With DFT (PBEsol), we obtain for Ti$_{2}$CN [R$\bar{3}$m, rhombohedral] a lattice constant a of 3.007 Å, a lattice constant c of 29.46 Å, a density of 5.261 g/cm³ and a mean distance to the nearest neighbour of 2.114 Å. With DFT (r2SCAN), we obtain for Mg$_{3}$SnSe$_{2}$Te$_{2}$ [Pmmm, orthorhombic] a lattice constant a of 4.103 Å, a lattice constant b of 5.987 Å, a lattice constant c of 8.252 Å, a density of 4.954 g/cm³, a mean distance to the nearest neighbour of 2.872 Å and a shortest distance from Mg to its first shell of neighbours of 2.799 Å. Calculations on PbSiC$_{2}$ [P$\bar{4}$m2, tetragonal] with DFT (PBEsol) yield a lattice constant a of 3.363 Å, a lattice constant c of 4.851 Å, a density of 7.849 g/cm³ and a mean distance to the nearest neighbour of 2.009 Å. Measurements on YNbO4 (β-fergusonite, C2/c) find a density of 5.57 g/cm³ (calculated from cell). With DFT (PBE), we obtain for YNbO4 [P2/c] a lattice constant a of 5.135 Å, a lattice constant b of 5.489 Å, a lattice constant c of 5.342 Å, a density of 5.451 g/cm³, a mean distance to the nearest neighbour of 1.979 Å and a β of the conventional cell of 95.92 °. With DFT (r2SCAN), we obtain for Hf$_{2}$CSi [Imm2, orthorhombic] a lattice constant a of 3.106 Å, a lattice constant b of 7.551 Å, a lattice constant c of 4.954 Å, a density of 11.35 g/cm³ and a mean distance to the nearest neighbour of 2.242 Å. Calculations on CuGaAl [Fmmm, orthorhombic] with DFT (PBEsol) yield a lattice constant a of 4.871 Å, a lattice constant b of 8.499 Å, a lattice constant c of 8.503 Å, a density of 6.048 g/cm³, a mean distance to the nearest neighbour of 2.527 Å and a shortest distance from Ga to its first shell of neighbours of 2.578 Å. As measured, unstrained MgGeN2 (Pna21) has a density of 4.41 g/cm³ (X-ray density, X-ray powder diffraction). With DFT (PBE), we obtain for MgGeN$_{2}$ [R$\bar{3}$m, rhombohedral] (under uniaxial strain of +1.6% in the [0001] direction) a lattice constant a of 2.988 Å, a lattice constant c of 15.27 Å, a density of 5.270 g/cm³, a mean distance to the nearest neighbour of 2.105 Å, a shortest distance from N to its first shell of neighbours of 2.064 Å and a longest distance from N to its first shell of neighbours of 2.230 Å. In experiments on LiPt7 (Fm-3m), a = 7.725 Å (diffraction). Calculations on LiPt7 [Fm-3m] with DFT-LDA yield a lattice constant a of 7.701 Å, a density of 19.96 g/cm³ and a mean distance to the nearest neighbour of 2.723 Å.